[HSEsol] Ga2Mo2C [P6_3/mmc, no. 194]: bulk modulus = 187 GPa [experimental value: bulk modulus = 139 GPa (synchrotron X-ray diffraction in a diamond anvil cell)]
[HISS] RhV3Ta4 [P4/mmm, no. 123]: electronic density of states near the Fermi level (within about 0.4 eV) = 0.832 states/eV per atom
[PBEsol] Ti3ZrC2S2 [P3m1, no. 156]: electronic density of states near the Fermi level (within about 0.2 eV) = 0.241 states/eV per atom, arithmetic mean of the Voigt and Reuss shear moduli = 139.3 GPa, VRH Young's modulus = 335.8 GPa, elastic modulus C11 = 344.0 GPa, elastic modulus C12 = 96.29 GPa, elastic modulus C13 = 115.8 GPa
[r²SCAN] Ga2PtRu [P4/mmm, no. 123], point defect V_Pt⁰, 32-atom host supercell (remark: doubtful: the result may have an error that comes from the set-up or the analysis): mean radial shift ⟨Δr⟩ of the defect's first neighbours (negative if inward) = -0.060 Å
[PET-OMat-S (machine-learned potential)] Ba2Ca4AlPb [P-1]: bulk modulus = 20 GPa
[HSE06] Sn6Rh4Ba [I-42m, no. 121]: electronic density of states near the Fermi level (within about 0.4 eV) = 0.233 states/eV per atom
[SCAN+rVV10] WCs2ClBr5 [I4mm, no. 107], point defect Na_Cs, 1 out of 8: electronic density of states near the Fermi level (within about 0.4 eV) = 0.840 states/eV per atom
[r2SCAN+D3(BJ)-ATM] In2Ga3PAs4 [Cm], neutral In vacancy, 30-atom cell, from the pure elements: energy of formation = 3.84 eV
[optB88-vdW] AlB2 (aluminum diboride) [P6/mmm, no. 191], (10-11) surface plane, 10.2-Å-thick slab: work function Φ = 4.31 eV
[PBEsol] VTiTaO6 [P42nm], neutral V-on-Ti antisite, 36-atom cell: total magnetization of the cell = 9 Bohr magnetons, largest local spin magnetic moment μ_spin = 1.340 Bohr magnetons
[r²SCAN] Pb3Sn2SeTe4 [Cm], neutral Pb vacancy (site 2 of 3), 30-atom cell, from the pure elements: energy of formation = 1.56 eV
[r2SCAN+rVV10] NiMo3 [Pm-3n, no. 223], point defect Pd_Ni, 1 out of 8: electronic density of states near the Fermi level (within about 0.4 eV) = 1.026 states/eV per atom
[MACE-MPA-0 (machine-learned potential)] La2FeCo3As2N2 [Cm]: bulk modulus = 115 GPa
[r2SCAN+D3(BJ)] ScZrTaO6 [P42nm]: atomic volume = 12.1 Å³ per atom
[PBEsol] (111)-oriented Ga2Sc6N surface [Fm-3m, no. 225], 10.0-Å-thick slab: surface energy per unit area = 1.44 J/m2
[MS0] YInO3 [Pnma], (100) surface, 11.6 Å film: E_vac − E_CBM = 3.55 eV
[r²SCAN] (100)-oriented Al3CuRu2 surface [P4/nmm, no. 129], 4.2-Å-thick slab: surface energy per unit area = 2.07 J/m2
[PBEsol] (110)-oriented InCoRhSc surface [F-43m, no. 216], 4.4-Å-thick slab: surface energy per unit area = 1.58 J/m2
[PBEsol] Mg4HgCdS4Se2 [Pm, no. 6]: atomic volume = 24.5 Å³ per atom
[PBEsol] Rh7Co [Fm-3m], neutral Co vacancy, 32-atom cell (remark: not the ground state; doubtful): total magnetization of the cell = 10.74 Bohr magnetons
[HSEsol] AgSrBa2 [R3m, no. 160], point defect V_Ba⁰ (3-fold site), 28-atom host supercell: electronic density of states near the Fermi level (within about 0.4 eV) = 1.018 states/eV per atom
[HSE06] ULiN2 [I4_1/amd, no. 141]: largest local spin magnetic moment μ_spin = 0.884 Bohr magnetons
[AM05] NiZrHfGeSi [Cm, no. 8]: electronic density of states near the Fermi level (within about 0.4 eV) = 0.519 states/eV per atom
[vdW-DF-cx] SbVO4 [I4_1md, no. 109], neutral vanadium-on-antimony antisite defect, 24-atom host supercell: total magnetization of the cell = 7.985 Bohr magnetons, largest local spin magnetic moment μ_spin = 1.676 Bohr magnetons
[optB86b-vdW] Al4Pt4Ba [I4/m, no. 87] (remark: doubtful: it includes the strain energy of another functional's geometry): formation energy from the elements = -0.93 eV per atom
[PBEsol] AuSbS2 [P-1], neutral S vacancy (site 2 of 2), 32-atom cell, from the pure elements (remark: doubtful: it includes the strain energy of another functional's geometry): energy of formation = 1.33 eV
[rev-vdW-DF2] HfPt2S2Se4 [C2/m], sheet, 1 layer: E_vac − E_CBM = 4.63 eV
[r²SCAN] Na3H2I [Immm], (100) surface, 8.6 Å film: theoretical lowest direct band-gap energy E_dir = 4.240 eV
[HSE06] (10-10)-oriented Pd2Co3Fe surface [P-3m1, no. 164], 4.5-Å-thick slab: electronic density of states near the Fermi level (within about 0.2 eV) = 0.363 states/eV per atom, spin polarization near E_F = -40.26 %, largest local spin magnetic moment μ_spin = 3.290 Bohr magnetons
[r²SCAN] W2RuIr [C2/m]: density = 18.44 g/cc, mean distance to the closest neighbouring atom = 2.710 Å, lattice parameter a = 8.919 Å, unit-cell edge length b = 5.578 Å, c = 6.537 Å, lattice angle β of the conventional cell = 132.9 °
[vdW-DF3-opt1] AlZrSr2O6 [Fm-3m, no. 225]: electronic density of states near the Fermi level (within about 0.4 eV) = 0.494 states/eV per atom
[SCAN+rVV10] Sn2Fe13Ge [P4/mmm, no. 123]: magnetization M = 2.11 Bohr magnetons per atom